First-principles data

Compound, Space group, Case, Theory, Remark, Result, experiment
tetragonal VTaO5, "I4mm, No. 107", at 6 gigapascals, PW91, -, calculated minimum vertical band gap 0.274 eV, -
c-BN, -, -, rev-vdW-DF2, -, VRH Poisson's ratio 0.118; HV (empirical estimate) 57.32 GPa; polycrystalline longitudinal sound velocity 15.91 km/s; transverse acoustic velocity vT in polycrystalline form 10.47 km/s; Debye temperature (elastic) 1884 K, "Poisson's ratio = 0.12 (cubic, polycrystal, 298 K), Knoop hardness = 48 GPa (cubic, single crystal), longitudinal speed of sound = 16420 m/s (zincblende, orientational average, from measured elastic moduli), transverse speed of sound = 10780 m/s (zinc blende, average calculated from measured elastic moduli), Debye temperature = 1700 K (zincblende, derived from infrared spectrum, infrared spectroscopy)"
SnVSe4, -, two-dimensional (2D) nanosheet, PBE, -, work function Φ 5.42 eV, -
trigonal Al5GaP3As3, "P3m1, No. 156", +2% biaxial (0001) strain at constant perpendicular cell length, PBE0@PBE, -, calculated minimum vertical band gap 2.717 eV, -
tetragonal GeSiO4, "P-421m, No. 113", -, PBEsol, -, a-axis length 4.305 Å; unit cell dimension c 5.581 Å; density ρ 5.289 g/cc; average nearest-neighbor distance 1.795 Å; minimum distance from Ge to its nearest neighbors 1.877 Å; d_max from Ge to its first coordination shell 1.891 Å, -
CdZnS2, P3m1, +1% biaxial strain in the (0001) plane, WC, -, calculated bandgap energy 1.30 eV, -
monoclinic MgSiO3, "Cm, No. 8", -, PBE, -, mean atomic volume 10.7 A^3/atom, MgSiO3 (Pbca): volume = 10.41 Å³/atom (diffraction)
CrFe2Co, I4/mmm, -, MACE-MPA-0 (machine-learned potential), -, mean atomic volume 11.1 A^3/atom, -
NiTi, P21/m, -3% biaxial strain in the (010) plane, PBE, -, density of electronic states g(E) within roughly 0.2 eV on either side of the Fermi level 0.778 states/eV per atom; mean magnitude of the group velocity on the Fermi surface 1.885 10⁵ m/s; E_strained − E_unstrained 15.26 meV per atom; mean in-plane stress (negative in compression) -6.126 GPa, -
monoclinic V3NiAg2O10, "Pm, No. 6", -, PBE+U, -, formation energy per atom -1.71 eV atom⁻¹, -
orthorhombic SnCuNi2, "Ama2, No. 40", +0.5% equibiaxial strain in (001), PBEsol, -, d_max from Cu to its first coordination shell 2.804 Å; ε⊥ (normal to the (001) plane) -0.508 %, -
tetragonal MoTiIn2O6, "P4/mmm, No. 123", -, MACE-MPA-0 (machine-learned potential), without LO-TO splitting, ω_max(Γ) 492 cm^-1, -
InGa2P2As, I-4m2, -, GW (G₀W₀@PBE), -, calculated minimum vertical band gap 1.502 eV, -
orthorhombic AlKTe2, "Amm2, No. 38", -, PBE+D3(BJ), -, calculated bandgap energy 0.00 eV, -
tetragonal TiZr3O8, "I-42m, No. 121", +1% equibiaxial strain in (001), PBE, -, a-axis length 5.121 Å; unit cell dimension c 10.49 Å; density ρ 5.425 g/cc; average nearest-neighbor distance 1.999 Å; minimum distance from O to its nearest neighbors 1.865 Å; d_max from O to its first coordination shell 2.232 Å, -
cubic WSe2, "Pa-3, No. 205", -, GFN1-xTB (tight binding), -, density of electronic states g(E) within roughly 0.4 eV on either side of the Fermi level 1.337 states/eV per atom; Hill-averaged shear modulus GH 57.50 GPa; isotropic Young's modulus in the Voigt–Reuss–Hill (VRH) scheme 162.1 GPa; energy difference ΔE with respect to the trigonal prismatic 2H phase 388.5 meV per atom; VRH Poisson's ratio 0.410; polycrystalline longitudinal sound velocity 6.195 km/s, WSe2 (P63/mmc): Young's modulus = 258.6 GPa (monolayer)